Calculations on cubic ZrTaCo4 [F-43m] with PET-OMat-S (machine-learned potential) yield a V/N of 13.2 Å^3/atom. In the lab, LiCrGe2O6 (P21/c) shows a volume of 10.79 Å³/atom (295 K, diffraction). Calculations on monoclinic LiCrGe2O6 [C2/c] with rigid-ion Morse (force field) yield a V/N of 11.6 Å^3/atom. Calculations on Li2IrI6 [P-31m] with vdW-DF2 yield a V/N of 34.7 Å^3/atom. Calculations on monoclinic Co3Si2Ge2 [Cm] with GGA-PBEsol yield a V/N of 12.9 Å^3/atom.